compound & space group & case & method & remark & result & observed \\
\hline
InZn & Pmmn & - & SG4 & - & average DOS within approximately ±0.2 eV of the Fermi level 0.342 states/eV per atom; average electron speed at the Fermi level 12.73 10⁵ m/s & - \\
Heusler TiPd2Sn & Fm-3m & - & SCAN & - & average DOS within approximately ±0.2 eV of the Fermi level 0.572 states/eV per atom; average electron speed at the Fermi level 3.877 10⁵ m/s & - \\
Ru2CuNi & P4mm & on the lattice of Ru2PtNi & DFT (r2SCAN) & - & average DOS within approximately ±0.2 eV of the Fermi level 1.130 states/eV per atom; average electron speed at the Fermi level 3.399 10⁵ m/s; ħω_p (directional average) 5.795 eV; Drude ħω_p (ab-plane component) 6.290 eV; ħω_p,c 4.648 eV; directionally averaged resistivity–mean free path product 6.424 10⁻¹⁶ Ω m² & - \\
tetragonal Mo4 Ru3 W1 & P4/mmm, #123 & lattice parameters set to Ti$_{4}$WRu$_{3}$ values & hybrid DFT (HSE06) & - & average DOS within approximately ±0.2 eV of the Fermi level 1.206 states/eV per atom & - \\
tetragonal In1 La2 Si1 & P4/mmm, #123 & - & r2SCAN+D3(BJ) & - & average DOS within approximately ±0.2 eV of the Fermi level 0.587 states/eV per atom; average electron speed at the Fermi level 4.481 10⁵ m/s & - \\
monoclinic B2 C1 Mo1 Ta2 & Pm, #6 & - & AM05 & - & average DOS within approximately ±0.2 eV of the Fermi level 0.365 states/eV per atom & - \\
Pd3Au & Cmmm & - & DFT-LDA & - & average DOS within approximately ±0.2 eV of the Fermi level 1.421 states/eV per atom & - \\
C54 TiGe2 & Fddd & -1% biaxial strain in the (001) plane & DFT (r2SCAN) & - & average DOS within approximately ±0.2 eV of the Fermi level 0.339 states/eV per atom; strain energy 2.317 meV/atom; half-trace of the in-plane stress tensor (compression negative) -2.324 GPa & - \\
rhombohedral Al1 B1 Ga3 Sb5 & R3m, #160 & - & DFT-LDA & - & average DOS within approximately ±0.2 eV of the Fermi level 0.035 states/eV per atom & - \\
hexagonal C1 Lu2 S1 & P6$_{3}$/mmc, #194 & - & DFT (PBEsol) & - & average DOS within approximately ±0.2 eV of the Fermi level 0.074 states/eV per atom; G$_{Hill}$ 91.02 GPa; Hill-averaged Young's modulus 217.6 GPa; single-crystal elastic constant C11 236.9 GPa; single-crystal elastic constant C12 60.92 GPa; single-crystal elastic constant C13 54.83 GPa & - \\
Rb2BaPtO4 & No. 119 & constrained to the K2BaPtO4 lattice & OFR2 & - & average DOS within approximately ±0.2 eV of the Fermi level 1.288 states/eV per atom & - \\
orthorhombic Cu1 Si1 & Immm, #71 & pressure: 10 GPa & hybrid DFT (HSE06) & - & average DOS within approximately ±0.2 eV of the Fermi level 0.188 states/eV per atom & - \\
orthorhombic Pt2 Rh1 Zn1 & Cmmm, #65 & -4.5% (001) biaxial strain & HSEsol & doubtful & average DOS within approximately ±0.2 eV of the Fermi level 0.543 states/eV per atom & - \\
tetragonal Ca1 Cu1 O2 & P4/mmm, #123 & +3% (100) biaxial strain & DFT (PBEsol) & - & average DOS within approximately ±0.2 eV of the Fermi level 0.179 states/eV per atom; average electron speed at the Fermi level 6.630 10⁵ m/s; strain energy 13.17 meV/atom; half-trace of the in-plane stress tensor (compression negative) 6.021 GPa & - \\
CuAl5 & P-62m & - & HISS & - & average DOS within approximately ±0.2 eV of the Fermi level 0.307 states/eV per atom & - \\
bcc columbium & - & +1% (001) biaxial strain & MS2 & - & average DOS within approximately ±0.2 eV of the Fermi level 1.575 states/eV per atom; average electron speed at the Fermi level 5.378 10⁵ m/s & - \\
body-centered cubic elemental tantalum & - & - & optB86b-vdW & - & average DOS within approximately ±0.2 eV of the Fermi level 1.362 states/eV per atom; average electron speed at the Fermi level 5.929 10⁵ m/s; ħω_p (directional average) 8.919 eV; directionally averaged resistivity–mean free path product 4.206 10⁻¹⁶ Ω m² & plasma energy 7.2 eV (295 K, Drude fit) \\
tetragonal Cu2 In1 W1 & P4/mmm, #123 & lattice parameters set to WIr$_{2}$In values & DFT (PBEsol) & - & average DOS within approximately ±0.2 eV of the Fermi level 0.419 states/eV per atom; average electron speed at the Fermi level 5.367 10⁵ m/s; ħω_p (directional average) 5.332 eV; Drude ħω_p (ab-plane component) 5.470 eV; ħω_p,c 5.043 eV; directionally averaged resistivity–mean free path product 12.05 10⁻¹⁶ Ω m² & - \\
trigonal Ag1 F6 Mg1 Na1 & P312, #149 & lattice parameters set to NaMgCuF$_{6}$ values & SCAN & doubtful: a missing or small moment may come from starting with too little spin, or none & average DOS within approximately ±0.2 eV of the Fermi level 1.104 states/eV per atom & - \\
tetragonal Hf1 Nb2 Pt1 & P4$_{2}$/mmc, #131 & - & DFT (PBEsol) & - & average DOS within approximately ±0.2 eV of the Fermi level 0.718 states/eV per atom; G$_{Hill}$ 93.38 GPa; Hill-averaged Young's modulus 242.7 GPa; single-crystal elastic constant C11 395.7 GPa; single-crystal elastic constant C12 125.8 GPa; single-crystal elastic constant C13 104.0 GPa & - \\
CaF2-type nickel disilicide & - & - & DFT (r2SCAN) & - & average DOS within approximately ±0.2 eV of the Fermi level 0.272 states/eV per atom; average electron speed at the Fermi level 6.645 10⁵ m/s & - \\
FeB-type HfSi & Pnma & - & TASK & - & average DOS within approximately ±0.2 eV of the Fermi level 0.184 states/eV per atom & - \\
SrMgAg2In2 & P-3m1 & - & LDA (VWN) & - & average DOS within approximately ±0.2 eV of the Fermi level 0.429 states/eV per atom & - \\
LaZnGa & Ima2 & - & HISS & - & average DOS within approximately ±0.2 eV of the Fermi level 0.322 states/eV per atom & - \\
tetragonal Al4 Pb1 & I4/m, #87 & - & DFT (PBEsol) & - & average DOS within approximately ±0.2 eV of the Fermi level 0.452 states/eV per atom & - \\
trigonal Pb1 Si1 Sn2 & P3m1, #156 & - & r2SCAN+SOC & - & average DOS within approximately ±0.2 eV of the Fermi level 0.169 states/eV per atom & - \\
cubic Ag1 Pt1 Sc1 Zn1 & F-43m, #216 & lattice parameters set to ScRhPtZn values & LAK & - & average DOS within approximately ±0.2 eV of the Fermi level 0.466 states/eV per atom; average electron speed at the Fermi level 6.760 10⁵ m/s & - \\
tetragonal Co5 Ni1 & P4/mmm, #123 & lattice parameters set to Rh$_{5}$Ni values & AM05 & - & average DOS within approximately ±0.2 eV of the Fermi level 1.405 states/eV per atom; electron spin polarization in an energy window around E$_{F}$ -75.01 %; largest on-site spin moment 1.829 μB & - \\
monoclinic As1 Nb1 Sb3 Ta3 & Cm, #8 & - & MS1 & - & average DOS within approximately ±0.2 eV of the Fermi level 0.241 states/eV per atom & - \\
orthorhombic Ni3 S1 & Cmcm, #63 & - & r2SCAN+rVV10 & - & average DOS within approximately ±0.2 eV of the Fermi level 0.821 states/eV per atom & - \\
Ag3AsSe4 & P-43m & -0.8% biaxial strain in the (111) plane & DFT (r2SCAN) & doubtful & average DOS within approximately ±0.2 eV of the Fermi level 0.354 states/eV per atom & - \\
rhombohedral Cu2 In1 Sb2 Sn1 & R3m, #160 & - & DFT (PBEsol) & - & average DOS within approximately ±0.2 eV of the Fermi level 0.404 states/eV per atom & - \\